Simulation summary

ordered ZnZr0.5Ti0.5 (space group P4mm) by PET-OMAD-S (machine-learned potential) → lowest optical-branch frequency at the BZ center (negative for an imaginary mode) 122.1 cm^-1
ScGa3Al2 (space group P-3m1) by LDA+SOC → density of states within about 0.2 eV of the Fermi energy 0.235 states/eV per atom
MgRuAl (space group Pmmm) by LDA → density of states within about 0.2 eV of the Fermi energy 0.608 states/eV per atom, avg. Fermi velocity vF 4.343 10⁵ m/s, largest local spin magnetic moment μ_spin 0.037 Bohr magnetons
YZrTi2P2 (space group I4mm), on the lattice of ScZrTi2P2 by PBEsol → lowest optical-branch frequency at the BZ center (negative for an imaginary mode) 158.0 cm^-1
ZrPtSi (space group Pnma) by r2SCAN → cell length a 6.630 Å, lattice constant b 3.913 Å, c-axis lattice parameter 7.567 Å, volumetric mass density 10.64 g/cm^3, average distance from each atom to its closest neighbor 2.579 Å [experiment: a = 6.597, b = 3.902, c = 7.54 Å (powder XRD, on the paper's own axes)]
LaNi2BiC (space group Cmcm) by LDA → calculated bandgap energy 0.00 eV
HfTaNb (space group Imma) by HISS+SOC → density of states within about 0.2 eV of the Fermi energy 1.349 states/eV per atom
Cs4H3Br (space group Pmmm) by PBEsol (remark: doubtful) → reciprocal of the direction-averaged inverse hole effective mass 0.818 m_0